Calculations on trigonal Sc3B3N [P-3m1] with PBEsol yield a bulk modulus B of 161 GPa.

Calculations on Mg4Cu3AgSb4 [I-4c2] with r²SCAN+rVV10 yield a formation energy from the elements of -0.3 eV per atom.

Calculations on triclinic K2V4O10(SeO3) [P1] with HSE06, on the structure from r²SCAN yield a high-frequency dielectric constant (HSE06) of 3.35.

With r²SCAN with the coupling to phonons, we obtain for cubic CuBe4Si [F-43m] (spin-orbit: if heavy) a r2SCAN electronic specific heat coefficient γ, including any spin-orbit correction of 4.65 mJ/(mol K²).

With HSE06, we obtain for cubic K2BiTaO6 [Fm-3m] a calculated smallest direct gap of 2.38 eV, a ρ_calc of 7.01 g/cm3 and a decomposition energy ΔE_d (compound minus competing phases) of 44 meV/atom.

With r2SCAN, we obtain for the (211) surface of Pd5Zn2In2 [P4/mmm] a surface energy per unit area of 1.2 J/m2.

With HSE06, we obtain for tetragonal ordered In0.2Ga0.8N [I-4] a formation energy from the elements of -0.4 eV per atom.

Calculations on cubic perovskite barium titanate with r2SCAN yield a net magnetization of 0.0 μB per atom.

With BSE on r²SCAN, we obtain for monoclinic nitryl fluoride (NO2F) [C2/c] a F K-edge linear dichroism of 12.15 Mb and an energy of the first F K-edge peak below the conduction band minimum (BSE) of 6.2 eV.

Calculations on cubic Cd4In6Sb12Te [I-43m] (temperature: 300, bands: hse06, carriers: electrons, doping: 19) with strained cells' levels (r²SCAN, without spin-orbit coupling) yield a CBM deformation potential E_def of 2.9 eV.

Calculations on tetragonal Sr3NbO5 [P4/mmm] with r²SCAN+rVV10 yield a ρ_calc of 5.21 g/cm3, a decomposition energy ΔE_d (compound minus competing phases) of 56 meV/atom, an atomization energy per atom of 6.04 eV per atom and a DOS at the Fermi level of 0.14 per eV per atom.

Calculations on a (111)-oriented C15 GdCo2 surface with r2SCAN yield a surface energy per unit area of 1.3 J/m2.

Calculations on zinc-blende magnesium sulfide with HSEsol yield a mean atomic volume of 22 A^3/atom. In experiments on MgS (Fm-3m), the volume is 17.61 Å³/atom (diffraction).

Calculations on triclinic Y3Cu8MgO16 [P1] with r²SCAN+U yield a bulk modulus B of 159 GPa.

With r2SCAN, we obtain for calcium ferrite-type CaAl2O4 [Pnma] a mean atomic volume of 9 A^3/atom. As measured, CaAl2O4 (P21/c) has a volume of 12.76 Å³/atom (diffraction).

With r2SCAN, we obtain for trigonal BaMgPd2O6 [P-31m] a formation energy from the elements of -1.6 eV per atom.